Compound  Symmetry  Case  Theory  Remark  Result  measured
LaBiIn₂O₆  R32  -  DFT (PBEsol)  -  lattice constant a 5.868 Å; lattice constant c 13.94 Å; density 8.070 g/cm³; mean distance to the nearest neighbour 2.178 Å  -
LiGaSTe  R3m  -  DFT (PBEsol)  -  lattice constant a 4.094 Å; lattice constant c 20.34 Å; density 3.987 g/cm³; mean distance to the nearest neighbour 2.355 Å  -
Bi₂SbTe₃  P3m1  -2% biaxial strain in the (0001) plane  PBE+D3(BJ)  -  lattice constant a 4.292 Å; lattice constant c 24.19 Å; density 7.939 g/cm³; mean distance to the nearest neighbour 3.058 Å; shortest distance from Bi to its first shell of neighbours 3.038 Å; longest distance from Bi to its first shell of neighbours 3.470 Å  -
alpha-quartz SiO₂  P3₂21  -  DFT (PBE)  -  lattice constant a 5.018 Å; lattice constant c 5.507 Å; density 2.492 g/cm³; mean distance to the nearest neighbour 1.623 Å  a = 4.914, c = 5.406 Å (diffraction), density 2.65 g/cm³ (β-quartz (low-temperature form, trigonal), 293 K)
CdZn₃S₂Se₂  Cmm2  -  DFT (PBE)  -  lattice constant a 8.042 Å; lattice constant b 8.084 Å; lattice constant c 5.702 Å; density 4.754 g/cm³; mean distance to the nearest neighbour 2.429 Å; shortest distance from Zn to its first shell of neighbours 2.383 Å  -
V2Ni3C6  Cmmm  -  DFT (PBE)  -  lattice constant a 6.474 Å; lattice constant b 7.586 Å; lattice constant c 4.002 Å  -
Sn₂N  I4₁/amd  -  DFT (PBEsol)  -  lattice constant a 5.043 Å; lattice constant c 8.501 Å; density 7.723 g/cm³; mean distance to the nearest neighbour 2.280 Å  -
Hf₂Ta₃C₅  R3̄m  +0.5% uniaxial strain along [1-100]  DFT (PBEsol)  -  lattice constant a 3.199 Å; lattice constant c 39.02 Å; density 13.87 g/cm³; mean distance to the nearest neighbour 2.245 Å; shortest distance from C to its first shell of neighbours 2.228 Å; longest distance from C to its first shell of neighbours 2.304 Å  -
α-NaAlO₂  R3̄m  -1.2% biaxial strain in the (0001) plane  DFT (PBE)  -  lattice constant a 2.865 Å; lattice constant c 16.14 Å; density 3.559 g/cm³; mean distance to the nearest neighbour 2.045 Å; shortest distance from O to its first shell of neighbours 1.942 Å; longest distance from O to its first shell of neighbours 1.942 Å  NaAlO2 (α-NaFeO2 type, R-3m): a = 2.868, c = 15.88 Å (high-pressure form, synthesised at 110 kbar and 900 C), density 3.61 g/cm³ (high-pressure form, synthesised at 110 kbar and 900 C)
Cu₅Zn  P3̄m1  +1.2% biaxial strain in the (11-20) plane  DFT (PBEsol)  -  lattice constant a 2.568 Å; lattice constant c 12.59 Å; density 8.949 g/cm³; mean distance to the nearest neighbour 2.524 Å; shortest distance from Zn to its first shell of neighbours 2.524 Å; longest distance from Zn to its first shell of neighbours 2.622 Å  -
Ag₃LiS₂  Ibam  -1.5% uniaxial strain along [100]  DFT (PBEsol)  -  lattice constant a 6.690 Å; lattice constant b 11.94 Å; lattice constant c 6.196 Å; density 5.296 g/cm³; mean distance to the nearest neighbour 2.354 Å; shortest distance from Li to its first shell of neighbours 2.418 Å  -
Sr₂CuWO₆  Fm3̄m  -  DFT (PBE)  -  lattice constant a 7.997 Å; density 6.735 g/cm³; mean distance to the nearest neighbour 2.123 Å  -
WMoS4  P-6m2  at 4.5 GPa  rev-vdW-DF2  -  lattice constant a 3.133 Å; lattice constant c 11.79 Å; density 6.758 g/cm³; mean distance to the nearest neighbour 2.400 Å; mean distance from the S site to its 3 nearest neighbours 2.400 Å  -
Sr₂AlNbO₆  P4/mmm  -  DFT (LDA)  -  lattice constant a 3.891 Å; lattice constant c 7.702 Å; density 5.569 g/cm³; mean distance to the nearest neighbour 2.059 Å  -
NiS  Fm3̄m  -  DFT (PBE)  -  lattice constant a 4.738 Å; density 5.669 g/cm³; mean distance to the nearest neighbour 2.369 Å; shortest distance from Ni to its first shell of neighbours 2.369 Å; longest distance from Ni to its first shell of neighbours 2.369 Å  NiS (millerite, R3m): density 5.3 g/cm³
CaZrCd₄Sb₄  P2/m  -1% biaxial strain in the (001) plane  DFT (PBEsol)  -  lattice constant a 6.929 Å; lattice constant b 5.006 Å; lattice constant c 7.542 Å; density 6.782 g/cm³; mean distance to the nearest neighbour 2.917 Å; shortest distance from Cd to its first shell of neighbours 2.871 Å  -
Ba₂MnSnO₆  P3̄m1  -0.5% uniaxial strain along [0001]  DFT (PBE)  -  lattice constant a 5.899 Å; lattice constant c 5.247 Å; density 5.715 g/cm³; mean distance to the nearest neighbour 2.136 Å; shortest distance from Sn to its first shell of neighbours 2.102 Å; longest distance from Sn to its first shell of neighbours 2.102 Å  -
Ge₂Si₃  C2/m  -  DFT (PBE)  -  lattice constant a 20.46 Å; lattice constant b 3.948 Å; lattice constant c 5.567 Å; density 3.522 g/cm³; mean distance to the nearest neighbour 2.390 Å; β of the conventional cell 105.8 °  -
Pt₃Pd₄NiSi₈  Pm  at 6 GPa  DFT (LDA)  -  lattice constant a 5.442 Å; lattice constant b 3.447 Å; lattice constant c 11.74 Å; density 9.759 g/cm³; mean distance to the nearest neighbour 2.372 Å; shortest distance from Ni to its first shell of neighbours 2.308 Å  -
Ti₃C₂F  P4̄m2  -  DFT (PBE)  -  lattice constant a 2.931 Å; lattice constant c 8.171 Å; density 4.414 g/cm³; mean distance to the nearest neighbour 2.195 Å  -
AuGaTe₂  R3̄m  at 4 GPa  DFT (PBE)  -  lattice constant a 4.074 Å; lattice constant c 19.64 Å; density 9.190 g/cm³; mean distance to the nearest neighbour 2.862 Å; shortest distance from Au to its first shell of neighbours 2.864 Å; longest distance from Au to its first shell of neighbours 2.867 Å  -
AlBNP  P3m1  -  DFT (PBE)  -  lattice constant a 3.175 Å; lattice constant c 5.333 Å; density 2.953 g/cm³; mean distance to the nearest neighbour 1.777 Å  -
MnSe  P6₃/mmc  at 8 GPa  DFT (PBEsol)  not the ground state  lattice constant a 3.555 Å; density 7.360 g/cm³; mean distance to the nearest neighbour 2.473 Å; shortest distance from Se to its first shell of neighbours 2.473 Å; longest distance from Se to its first shell of neighbours 2.473 Å; change in volume -13.95 %  MnSe (NiAs type, P63/mmc) at ambient pressure: a = 3.87, c = 6.3 Å (powder, 4.2 K, neutron diffraction); MnSe (cubic, Fm-3m) at ambient pressure: density 5.45 g/cm³ (298 K)
Cd2SnO4  Pbam  -  DFT (PBEsol)  -  lattice constant a 5.589 Å; lattice constant b 9.953 Å; lattice constant c 3.207 Å; density 7.586 g/cm³; mean distance to the nearest neighbour 2.136 Å  a = 5.546, b = 9.888, c = 3.193 Å (diffraction, on the paper's own axes)
Li₂AuGa  F4̄3m  at 5 GPa  DFT (r2SCAN)  -  lattice constant a 6.046 Å; density 8.434 g/cm³; mean distance to the nearest neighbour 2.618 Å  Li2AuGa (F-43m) at ambient pressure: a = 6.188 Å
InGaN₂  P3m1  at 6 GPa  DFT (PBEsol)  -  lattice constant a 3.311 Å; lattice constant c 5.446 Å; density 6.828 g/cm³; mean distance to the nearest neighbour 1.970 Å; shortest distance from Ga to its first shell of neighbours 1.902 Å; longest distance from Ga to its first shell of neighbours 1.997 Å  -
Ta₃CB₂  Amm2  -  DFT (r2SCAN)  -  lattice constant a 6.593 Å; lattice constant b 7.744 Å; lattice constant c 5.662 Å; density 13.24 g/cm³; mean distance to the nearest neighbour 1.969 Å  -
HfCo2Si  P4/mmm  -  DFT (PBEsol)  -  lattice constant a 2.776 Å; lattice constant c 6.470 Å; density 10.80 g/cm³; mean distance to the nearest neighbour 2.459 Å; shortest distance from Hf to its first shell of neighbours 2.744 Å; longest distance from Hf to its first shell of neighbours 2.776 Å  -
CoCuAl  P3m1  -  DFT (PBEsol)  -  lattice constant a 2.623 Å; lattice constant c 6.006 Å; density 6.937 g/cm³; mean distance to the nearest neighbour 2.465 Å  -
Ta₂NbSi₆  C222  +2% biaxial strain in the (001) plane  DFT (r2SCAN)  -  lattice constant a 4.881 Å; lattice constant b 8.455 Å; lattice constant c 6.519 Å; density 7.694 g/cm³; mean distance to the nearest neighbour 2.569 Å; shortest distance from Si to its first shell of neighbours 2.549 Å  -
Nb3MoRu4  Pmmm  at 5 GPa  DFT (r2SCAN)  -  lattice constant a 2.957 Å; lattice constant b 5.968 Å; lattice constant c 6.930 Å; density 10.58 g/cm³; mean distance to the nearest neighbour 2.690 Å; shortest distance from Mo to its first shell of neighbours 2.655 Å  -
CdCl2-type MgCl₂  -  +1% biaxial strain in the (0001) plane  PBE+D3(BJ)  -  lattice constant a 3.653 Å; lattice constant c 17.46 Å; density 2.350 g/cm³; mean distance to the nearest neighbour 2.511 Å; shortest distance from Cl to its first shell of neighbours 2.511 Å; longest distance from Cl to its first shell of neighbours 2.511 Å  unstrained MgCl2 (R-3m): a = 3.632, c = 17.795 Å; unstrained MgCl2 (hexagonal, R-3m): density 2.32 g/cm³ (298 K)